r2SCAN predicts that tetragonal tungstia (space group P4/ncc) has a lattice parameter a of 5.244 Å and a crystallographic density Dx of 7.082 g/cm^3. In the lab, it shows a = 5.288, c = 7.863 Å (diffraction). In the lab, WO3 (P21/c) shows a density of 7.16 g/cm³. rev-vdW-DF2 gives BaPbAsI (space group Pmm2) an average volume per atom of 51 Å3/atom. RPBE gives Na₃OI (space group Pm-3m) ((001)-plane biaxial strain: +2.4%) an average volume per atom of 23 Å3/atom. PBE gives Li2SiO3 (space group Cmc21) a harmonic mean of the directional hole effective masses of 2.402 mₑ. PET-OMat-S (machine-learned potential) predicts that As₃Sb (space group Pm) has an average volume per atom of 25 Å3/atom. PBE gives Ti3Zn (space group Pm-3m) a formation energy of -0.1 eV atom⁻¹. LDA+U gives VSnS4 (space group P3m1) (-0.75% biaxial strain in the (0001) plane) a magnetic moment of 0.2 Bohr magnetons per atom. SevenNet-l3i5 (machine-learned potential) gives Ba₂SrTi₃O₉ (space group Amm2) (remark: without LO-TO splitting) an ω_max(Γ) of 748 1/cm.